Simulation summary

r2SCAN+rVV10 predicts that Zn2TeS(100) (Pna21, no. 33) has a surface energy of 0.48 J m-2.
HSE06+D3 gives indium monoantimonide-I a computed direct gap Eg^dir of 0.61 eV, a computed band-gap energy (incl. SOC) of 0.35 eV, a mass density of 5.88 g/cm3 and a ΔE vs. competing phases of -111 meV atom⁻¹. As measured, InSb (F-43m) has a band gap of 0.23 eV (zinc blende, literature experimental data extrapolated to 0 K) and a density of 5.775 g/cm³ (cubic, 300 K).
r2SCAN predicts that Heusler Rh2MnGe (Fm-3m, no. 225) has a formation energy of -0.59 eV/atom.
HSE06 gives a neutral O-site vacancy in Li2GeTeO6 (R3, no. 146) (μ_O at the O-rich limit) a defect formation enthalpy ΔHf of 2.54 eV.